formula & space group & case & measured & functional & theoretical band gap [eV] \\
\hline
ZrCuNaS3 & Cmcm & - & band gap = 1.4 eV (powder, diffuse reflectance) & DD-PBE0 & 1.2 \\
Ba2Ca2SeSTe2 & Pm & 1 + 1 superlattice & - & LDA & 1.3 \\
CoVSiGe & Pmm2 & 1/1 superlattice & - & HISS & 0.0 \\
Ba2SrMgSe2S2 & Pm & 1 + 1 superlattice & - & BEEF-vdW & 2.1 \\
Nb2InScO8 & P2 & 1/1 superlattice & - & mBJ & 3.3 \\
GaIn3PtPd & Pma2 & 2/2 superlattice & - & r²SCAN & 0.0 \\
HfLi2Ag2Hg & Cm & - & - & HISS & 0.0 \\
ordered Si0.5Ge0.5O2 & P2_1 & 2/2 superlattice & - & DD-RSH-CAM & 9.4 \\
ZrSeHI & - & 2D sheet, bilayer, parallel stacking, Se over Zr & - & r²SCAN & 0.5 \\
KSbSTe & P2_1/m & - & - & RS-DDH & 1.2 \\
ordered Na0.5Li0.5CaCl3 & R3 & 1/1 superlattice & - & PBEsol & 5.6 \\
CsKCAs2 & Cm & 1 + 1 superlattice & - & AM05 & 1.4 \\
Sr2MnZnO2S2 & P3m1 & - & - & HSE06 & 2.6 \\
CoRhMo2 & I4/mmm & - & - & HSE06 & 0.0 \\
ordered K0.5Na0.5CuTe0.5Se0.5 & P3m1 & 1/1 superlattice & - & LDA (VWN) & 0.0 \\
PbSn2S2Te & Cmc21 & - & - & LDA & 1.2 \\
MgAgCa2 & P2_1/m & - & - & HSE06 & 0.0 \\
Au2MnRhS4 & P2/c & 2 + 2 superlattice & - & r²SCAN & 0.0 \\
V2HfP & Cmcm & - & - & PBEsol & 0.0 \\
MnPtSe2S2 & Cm & 1 + 1 superlattice & - & HSE03 & 0.0 \\
GaAlNp & P6/mmm & 2/2 superlattice & - & PBEsol & 0.0 \\
MgCaCs2Sb2 & P-4m2 & - & - & DD-r²SCANH & 2.1 \\
cubic LaAlO3 & Pm-3m & - & LaAlO3 (phase not stated): band gap = 5.8 eV & GW (G0W0 from HSE06) & 5.3 \\
ordered In0.25Ga0.25Al0.5Sb & P222 & - & - & OFR2 & 0.0 \\